Computed values

Formula & Space group & Case & Functional & Remark & Result & experimental value \\
\hline
lithium niobite (LiNbO$_{2}$) & - & -3.6% uniaxial strain parallel to [0001] & HSEsol & - & calculated minimum direct energy gap 2.338 eV & - \\
Hf4S4SeTe3 & R3m & - & PBEsol & - & volume 26 A^3/atom & - \\
pyrochlore yttrium digermanate & Fd-3m & +1.2% uniaxial strain parallel to [111] & r2SCAN & doubtful & directionally averaged hole effective mass (harmonic mean) 1.606 m_0 & - \\
Ga$_{3}$P$_{2}$N & - & two-dimensional structure & PBEsol & - & mean in-plane stiffness (2D Young's modulus) 75.81 N/m & - \\
HfZr$_{2}$SiO$_{8}$ & Amm2 & - & PBE & - & volume 11 A^3/atom & - \\
3R-tungsten(IV) sulfide & R3m & +1.6% uniaxial deformation along [11-20], cell otherwise fixed & PBE+D3(BJ) & - & lowest optical phonon frequency at Γ (imaginary shown as negative) 292.2 1/cm; ⟨ε$_{∞}$⟩ 11.83; polarization-averaged long-wavelength refractive index 3.439 & unstrained WS2 (3R, R3m): electronic permittivity = 6.8 (along c, from reflectance at 0.83 um, at liquid-nitrogen temperature); unstrained WS2 (P63/mmc): refractive index = 3.75 (at 1550 nm, in the basal plane, spectroscopic ellipsometry) \\
Fe$_{2}$CoAl & P4/mmm & - & MACE-MPA-0 (machine-learned potential) & doubtful: it relaxed to a cell whose proportions differ from the given one's by over 8% & volume 12 A^3/atom & - \\
YInTe$_{2}$Cl$_{2}$ & - & two-dimensional structure & PBEsol & - & directionally averaged hole effective mass (harmonic mean) 0.742 m_0 & - \\